Simulation summary

With LDA (VWN), we obtain for MgVPCl in P4/mmm, No. 123 (-2.25% (001) biaxial strain) a magnetic moment of 0.00 μ_B/atom.

With LDA, we obtain for rock-salt EuO (uniaxial strain ε = +1% along [111]) a magnetic moment of 3.45 μ_B/atom. In experiments on unstrained EuO (Fm-3m), the saturation moment per atom is 3.4 μB (ground state).

Calculations on PtMn in P4/mmm (+3% shear strain between [100] and [001]) with RPBE yield a magnetic moment of 0.00 μ_B/atom.

Calculations on ErAs in Fm-3m with r2SCAN (remark: not the ground state) yield a magnetic moment of 1.46 μ_B/atom.

With PBEsol, we obtain for CdFe2O4 (cadmium iron oxide) in I41/amd, No. 141 (-1% (001) biaxial strain) a magnetic moment of 0.00 μ_B/atom.

Calculations on AgCrSSe in R3m (on the lattice of NaCrSSe) with mBJ yield a magnetic moment of 0.75 μ_B/atom.

Calculations on Fe3Co3Ga2C (iron cobalt gallium carbide) in P4mm, No. 99 with PBE yield a magnetic moment of 0.80 μ_B/atom.

Calculations on the Ir-Co-Al compound IrCoAl2 in P4/mmm, No. 123 with SCAN yield a magnetic moment of 0.10 μ_B/atom.

With LAK, we obtain for H12CrN4Cl2I in C2/m, No. 12 a magnetic moment of 0.15 μ_B/atom.

With optB86b-vdW, we obtain for the Fe-Co compound FeCo3 in Pmm2, No. 25 (-1% (010) biaxial strain) a magnetic moment of 1.79 μ_B/atom.

Calculations on Ba3Fe2O6 (barium iron oxide) in I4/mmm, No. 139 with MS2 yield a magnetic moment of 0.20 μ_B/atom.

Calculations on the Fe-Pd compound FePd in R-3m, No. 166 (antiferromagnetic order between adjacent (10-11) planes) with r2SCAN yield a magnetic moment of 0.00 μ_B/atom. Experimentally, Fe0.5Pd0.5 (alloy, Fm-3m) has a saturation moment per atom of 1.604 μB.

Calculations on the Fe-Pt-Ni compound Fe2PtNi9 in P4/mmm, No. 123 (+1% (001) biaxial strain) with PBEsol yield a magnetic moment of 0.95 μ_B/atom.

Calculations on Ba2FeNbO6 (barium iron niobium oxide) in P4/mmm, No. 123 (P4/mmm-type order, 33% pairs of dissimilar atoms) with PBEsol (remark: not the ground state) yield a magnetic moment of 0.39 μ_B/atom.

With PBE, we obtain for BaSrLaRuO6 in R3 (-4.5% biaxial strain in the (0001) plane, other dimensions held) a magnetic moment of 0.30 μ_B/atom.

Calculations on B2 CoFe in Pm-3m, No. 221 with r2SCAN yield a magnetic moment of 2.41 μ_B/atom. As measured, it has a saturation moment per atom of 2.42 μB (magnetization).

Calculations on Sr2MnFeO6 (strontium manganese iron oxide) in P4/mmm, No. 123 (+0.75% (001) biaxial strain) with PBE yield a magnetic moment of 0.68 μ_B/atom.

Calculations on the Co-Ru compound CoRu in Cmme, No. 67 with LAK yield a magnetic moment of 1.65 μ_B/atom.

Calculations on La4NiO7 (lanthanum nickel oxide) in C2/m, No. 12 with PBE+U yield a magnetic moment of 0.00 μ_B/atom.

With PBEsol, we obtain for Y2NiAlO6 (yttrium nickel aluminum oxide) in R-3, No. 148 (-1% (0001) biaxial strain) a magnetic moment of 0.10 μ_B/atom.

Calculations on Ni3Cu4 in I4/mmm with r2SCAN yield a magnetic moment of 0.16 μ_B/atom.

With PBE+D3(BJ), we obtain for GaVS2Se2 in Pm a magnetic moment of 0.05 μ_B/atom.

Calculations on Pb2SnRuO6 (lead tin ruthenium oxide) in P4/mmm, No. 123 with PBEsol (remark: doubtful) yield a magnetic moment of 0.12 μ_B/atom.

With HSE03, we obtain for Fe2SeS in P-6m2, No. 187 (fixed Ti2SeS cell) a magnetic moment of 1.89 μ_B/atom.